DFT results

tantalum nickel boride Ta4Ni2B (Fd-3m) / GGA-PBE / formation energy -0.3 eV per atom
lead arsenide Pb4As (I4/mmm) / AM05 / volume 29 Å³ per atom
SnZrS2Se2 (P3m1) / HSE06@PBE / computed smallest direct gap 2.133 eV
titanium platinum silicide TiPtSi4 (R-3m) / PET-OMat-S (machine-learned potential) / shear modulus (Hill average) 48.49 GPa / Young's modulus (Hill average) 128.3 GPa / elastic constant C11 164.3 GPa / elastic constant C12 94.92 GPa / elastic constant C13 84.09 GPa / elastic constant C33 247.7 GPa
zirconium molybdenum sulfide ZrMo3S8 (Pmm2), +2.4% biaxial strain in the (010) plane / GFN1-xTB (tight binding) (remark: doubtful: it relaxed to a cell whose proportions differ from the given one's by over 8%) / volume 19 Å³ per atom
V2SiC (P4/mmm) / PET-OMAD-S (machine-learned potential) / formation energy 0.2 eV per atom
η-Sn4Au (Ccce), -0.75% biaxial strain in the (001) plane / GGA-PBE / volume 27 Å³ per atom [experiment: unstrained Sn4Au (Aea2): volume = 24.84 Å³/atom (diffraction)]
Ga3In3As5Sb (Cm) / PET-MAD-S 1.6 (machine-learned potential) / formation energy -0.4 eV per atom
h-boron nitride, +3% uniaxial strain along [0001] / non-SCC DFTB+LJ (tight binding) / mean electron effective mass 0.60 electron masses
Ti2SeS (Pmm2), +2.4% biaxial strain in the (010) plane / SevenNet-l3i5 (machine-learned potential) / volume 17 Å³ per atom
CoPt3SiGe3 (Pm) / GGA-PBE / density of states within about 0.2 eV of the Fermi level 0.313 states/eV per atom
indium gallium aluminum antimonide InGaAl2Sb4 (P-4m2), +2% uniaxial strain along [110] / PET-OMAD-S+D3(BJ) (machine-learned potential) / volume 29 Å³ per atom